Comparing methods with experiment: volume

### CeMgTl (P-62m)
| source | value | notes |
|---|---|---|
| r²SCAN | 27.9 Å³/atom | calculated |
| measured | 27.32 Å³/atom | diffraction |

### La2O2Te (I4/mmm)
| source | value | notes |
|---|---|---|
| r2SCANh | 22.42 Å³/atom | calculated |
| LDA | 21.03 Å³/atom | calculated |
| optB88-vdW | 22.34 Å³/atom | calculated |
| vdW-DF3-opt2 | 21.94 Å³/atom | calculated |
| PBE0 | 22.3 Å³/atom | calculated |
| PBE | 22.57 Å³/atom | calculated |
| r²SCAN | 22.44 Å³/atom | calculated |
| HSE06 | 22.3 Å³/atom | calculated |
| measured | 22.13 Å³/atom | diffraction |
| measured | 22.26 Å³/atom | diffraction |

### C2H12CuN8O8 (C2/c)
| source | value | notes |
|---|---|---|
| r2SCAN+rVV10 | 8.7 Å³/atom | calculated |
| measured | 9.35 Å³/atom | 293 K, diffraction |

### CeV2Al20 (Fd-3m)
| source | value | notes |
|---|---|---|
| r²SCAN | 16.29 Å³/atom | calculated |
| measured | 16.77 Å³/atom | 298 K, diffraction |

### Na2Al2Si3O10 (C2)
| source | value | notes |
|---|---|---|
| r²SCAN | 15.11 Å³/atom | calculated |
| measured | 12.96 Å³/atom | diffraction |

### Yb5Pb3 (P63/mcm)
| source | value | notes |
|---|---|---|
| r²SCAN | 31.2 Å³/atom | calculated |
| measured | 32.61 Å³/atom | diffraction |

### manganite (MnO(OH))
| source | value | notes |
|---|---|---|
| PBE | 8.71 Å³/atom | calculated |
| PBE+U | 8.742 Å³/atom | calculated |
| r2SCAN+U+rVV10 | 8.41 Å³/atom | calculated |
| CHGNet 0.3.0 (machine-learned potential) | 8.968 Å³/atom | calculated |
| r²SCAN | 8.399 Å³/atom | calculated |
| MACE-MPA-0 (machine-learned potential) | 8.948 Å³/atom | calculated |
| r2SCAN+rVV10 | 8.31 Å³/atom | calculated |
| PBEsol | 8.121 Å³/atom | calculated |
| measured | 8.45 Å³/atom | diffraction |

### C5H2Br2S3 (P21/c)
| source | value | notes |
|---|---|---|
| r2SCAN+rVV10 | 17.28 Å³/atom | calculated |
| measured | 17.59 Å³/atom | 120 K, diffraction |

### (NH4)2PO3F·H2O (P21/c)
| source | value | notes |
|---|---|---|
| r2SCAN+rVV10 | 8.77 Å³/atom | calculated |
| measured | 9.20 Å³/atom | diffraction |

### C6H24Ba2N2NiO24 (P-1)
| source | value | notes |
|---|---|---|
| r2SCAN+U+rVV10 | 9.36 Å³/atom | calculated |
| measured | 9.90 Å³/atom | 294 K, diffraction |

### Ce(IO3)4 (P42/n)
| source | value | notes |
|---|---|---|
| r2SCAN+rVV10 | 14.98 Å³/atom | calculated |
| measured | 15.34 Å³/atom | diffraction |

### β-MnTe2O5
| source | value | notes |
|---|---|---|
| r2SCAN+U | 15.53 Å³/atom | calculated |
| measured | 15.40 Å³/atom | diffraction |